## Cu2IO6 in C2
r2SCAN+rVV10 results
magnetic moment: 0.11 μB/atom

## Se4Ti3 in P63/m
r²SCAN results
cell volume per atom: 21.7 A^3/atom

## CrCs2Se2 in Ibam
r²SCAN results
max. atomic moment: 3.38 μ_B
saturation magnetic polarisation Js: 0.00 T
min(E_non-FM) − EFM: -69 meV per magnetic atom

## KB3O5 in Cc
r²SCAN results
magnetic moment: 0.00 μB/atom

## GaH2Rb in Cmcm
r²SCAN results
heat of formation: -0.30 eV per atom

## RbLuMg3Se5 in P63mc
r²SCAN results
computed VBM–CBM gap: 2.77 eV

## Ta4C2PS2 in P63/mmc
r2SCAN+rVV10 results
theoretical density: 10.50 g cm⁻³
energy above the convex hull of competing phases: -4 meV per atom
E_coh: 7.50 eV per atom
N(EF): 0.26 per eV per atom

## half-Heusler MgNiSb
the RPA on formation and cohesion (on PBEsol's orbitals) results
formation energy in the random phase approximation: -0.45 eV per atom

## CoZrF6 in P-1
r2SCAN+U results
magnetic moment: 0.00 μB/atom

## Sc2Ti3CH2 in R-3m
PBEsol results
heat of formation: -0.44 eV per atom

## AsMoRb in P63/m
r²SCAN results
heat of formation: -0.35 eV per atom

## Bi9O8Te3 in C2/m
r²SCAN results
heat of formation: -0.87 eV per atom

## Ag2F6MnPd in P21/c
r2SCAN+U results
heat of formation: -1.80 eV per atom

## CuZr2NbS6 in P312
r2SCAN+rVV10 results
max. atomic moment: 0.44 μ_B
saturation magnetic polarisation Js: 0.00 T
modulus of the electron spin polarization P(EF): 0.0 %
min(E_non-FM) − EFM: -9 meV per magnetic atom

## Cr2O6Tc in P42/mnm
r2SCAN+rVV10 results
theoretical density: 5.51 g cm⁻³
energy above the convex hull of competing phases: -33 meV per atom
E_coh: 5.57 eV per atom
N(EF): 0.27 per eV per atom

## MgZr in P4/nmm
r²SCAN results
theoretical density: 4.17 g cm⁻³
energy above the convex hull of competing phases: -22 meV per atom
E_coh: 3.72 eV per atom
N(EF): 0.59 per eV per atom

## Cr2O6TiZn in R3
r2SCAN+U results
max. atomic moment: 2.47 μ_B
saturation magnetic polarisation Js: 0.70 T
min(E_non-FM) − EFM: 2 meV per magnetic atom

## HLu2NbO6 in Pc
r²SCAN results
computed VBM–CBM gap: 4.12 eV

## ClCuHgS in Pmma
r2SCAN+D3 results
cell volume per atom: 22.1 A^3/atom
measured: ClCuHgS (Pbam): volume 22.36 Å³/atom (diffraction)

## Co5O12P3 in C2
r²SCAN results
magnetic moment: 0.00 μB/atom

## Ca3GeN3 in R-3
r²SCAN results
theoretical density: 3.45 g cm⁻³
energy above the convex hull of competing phases: -3 meV per atom
E_coh: 4.49 eV per atom

## Cs2I4Mn in I-42m
r2SCAN+U+rVV10 results
remark: the magnetic order is undecided
magnetic moment: 0.71 μB/atom

## Fe2S7Sb2Sr8 in C2/m
r2SCAN+rVV10 results
magnetic moment: 0.00 μB/atom

## Al2La2S5Se in Pmc21
PBE results
cell volume per atom: 21.4 A^3/atom